{"formula": "Cs2KAg3P2", "sg": "R-3m", "xc": "DD-RSH-CAM with spin-orbit coupling", "computed band-gap energy [eV]": 2.46}
{"formula": "NiPtAl3", "sg": "P-3m1", "xc": "a learned potential, quasi-harmonic to first order, on a structure that the potential relaxed and DFT didn't", "direction-averaged linear CTE at 300 K (MLIP) [10⁻⁶/K]": 9.6, "mean linear thermal expansion coefficient from 300 to 1000 K predicted by a machine-learning potential [10⁻⁶/K]": 10.4, "MLIP-predicted mode-averaged Gruneisen parameter at T = 300 K": 1.73, "thermal pressure coefficient αK_T at 300 K (MLIP) [MPa/K]": 4.33, "linear thermal expansion coefficient along the a axis at 300 K from a machine-learning potential [10⁻⁶/K]": 10.6, "b-axis CTE at 300 K (ML potential) [10⁻⁶/K]": 10.6}
{"formula": "LaPt4Cd", "sg": "P6_3mc", "xc": "r2SCAN", "density [g/cm3]": 15.07, "E_hull (compound itself excluded from the hull) [meV/atom]": 105, "atomization energy per atom [eV/atom]": 5.41, "density of states at the Fermi energy [per eV per atom]": 0.93}
{"formula": "K3TaTe4", "sg": "P-42_1c", "xc": "PBE", "density [g/cm3]": 4.10, "atomization energy per atom [eV/atom]": 3.34}
{"formula": "Li4CuF6", "sg": "C2/m", "xc": "r2SCAN", "remark": "the magnetic order is undecided", "maximum local magnetic moment [μ_B]": 0.77, "μ0M [T]": 0.11, "energy by which FM order is favored over the best competing order [meV per magnetic atom]": 0.0}
{"formula": "Be3N2", "sg": "P63/mmc", "xc": "HSE06", "computed minimum direct energy gap [eV]": 6.17, "measured": "Be3N2 (Ia-3): band gap 3.8 eV (film, ellipsometry)"}
{"formula": "FrIBr", "sg": "I4/mmm", "xc": "r2SCAN", "density [g/cm3]": 4.54, "E_hull (compound itself excluded from the hull) [meV/atom]": 8}
{"formula": "Sr3Lu8CdO16", "sg": "Pm", "xc": "HSE06", "computed minimum direct energy gap [eV]": 4.15, "density [g/cm3]": 8.72, "E_hull (compound itself excluded from the hull) [meV/atom]": 31}
{"formula": "Cs2NaBiO3", "sg": "R3m", "xc": "HSEsol", "volume [A^3/atom]": 27.9}
{"formula": "FeIrCl6", "sg": "Fdd2", "xc": "r2SCAN+U+rVV10", "density [g/cm3]": 4.26}
{"formula": "Mn2Rh2B", "sg": "P4/mmm", "xc": "r2SCAN", "volume [A^3/atom]": 13.2}
{"formula": "BaAlBO4", "sg": "P3c1", "xc": "QSGW", "computed band-gap energy [eV]": 8.91}
{"formula": "LaSBr", "sg": "P21/c", "xc": "vdW-DF3-opt2", "magnetic moment per atom [μ_B/atom]": 0.00}
{"formula": "SbO2F", "sg": "C2/m", "xc": "r2SCAN+rVV10", "G-modulus [GPa]": 38, "modulus of elasticity in tension [GPa]": 92}
{"formula": "BiSb3O8", "sg": "C2", "xc": "r2SCAN+rVV10", "density [g/cm3]": 7.63, "E_hull (compound itself excluded from the hull) [meV/atom]": -7, "atomization energy per atom [eV/atom]": 4.40}
{"formula": "Cs2NiO3", "sg": "Cmcm", "xc": "r2SCAN+U", "volume [A^3/atom]": 19.0}
{"formula": "α-MnS", "xc": "PBEsol+DMFT at 600 K, paramagnetic", "largest equal-time local moment ⟨m_z²⟩^(1/2) from dynamical mean-field theory (DMFT) [μ_B]": 4.79, "largest screened local moment along one axis from paramagnetic DMFT [μ_B]": 4.8, "DMFT band gap in the paramagnetic phase [eV]": 2.6}
{"formula": "CrF4", "sg": "R-3", "xc": "r2SCAN", "enthalpy of formation [eV/atom]": -2.65, "measured": "CrF4 (phase not stated): formation enthalpy -1247 kJ/mol (298 K)"}
{"formula": "KBiAs", "sg": "C2/m", "xc": "r2SCAN+rVV10", "density [g/cm3]": 5.19, "E_hull (compound itself excluded from the hull) [meV/atom]": 62, "atomization energy per atom [eV/atom]": 2.53, "density of states at the Fermi energy [per eV per atom]": 0.05}
{"formula": "AlZrTaO6", "sg": "Fdd2", "xc": "PBE", "enthalpy of formation [eV/atom]": -3.04}
{"formula": "NaBi2FeS5", "sg": "Cccm", "xc": "r2SCAN", "enthalpy of formation [eV/atom]": -0.57}
{"formula": "CaZrF6", "sg": "R-3", "xc": "r2SCAN+rVV10", "computed band-gap energy [eV]": 7.89}
{"formula": "Tl3PbF5", "sg": "I4", "xc": "r2SCAN+rVV10", "magnetic moment per atom [μ_B/atom]": 0.00}
{"formula": "MnPd2F6", "sg": "P42/mnm", "xc": "HSE06", "maximum local magnetic moment [μ_B]": 4.24, "μ0M [T]": 0.09, "energy by which FM order is favored over the best competing order [meV per magnetic atom]": -53}
{"formula": "NaPBr6", "sg": "R3", "xc": "r2SCAN", "density [g/cm3]": 3.66, "E_hull (compound itself excluded from the hull) [meV/atom]": 144, "atomization energy per atom [eV/atom]": 2.14}
{"formula": "RbFe(CN)3", "sg": "R3m", "xc": "r2SCAN", "density [g/cm3]": 2.96, "E_hull (compound itself excluded from the hull) [meV/atom]": 31, "atomization energy per atom [eV/atom]": 5.51}
{"formula": "Fe2CuGe", "sg": "F-43m", "xc": "r2SCAN", "density [g/cm3]": 8.38, "atomization energy per atom [eV/atom]": 4.20, "density of states at the Fermi energy [per eV per atom]": 0.497}
{"formula": "Hg2AsCl2", "sg": "C2/m", "xc": "PBE", "enthalpy of formation [eV/atom]": -0.45}
{"formula": "Rb3Pb3Bi", "sg": "R3c", "xc": "HSE06", "computed minimum direct energy gap [eV]": 1.24}
{"formula": "NaCoMnO4", "sg": "Imma", "xc": "PBE", "density [g/cm3]": 4.49, "E_hull (compound itself excluded from the hull) [meV/atom]": 31, "atomization energy per atom [eV/atom]": 4.69}
{"formula": "LiGdTi2O6", "sg": "Pmc2_1", "xc": "r2SCAN+U", "volume [A^3/atom]": 11.0}
{"formula": "LaRu3Si2", "sg": "P6/mmm", "xc": "PBEsol", "volume [A^3/atom]": 16.3, "measured": "LaRu3Si2 (P63/m): volume 16.55 Å³/atom (diffraction)"}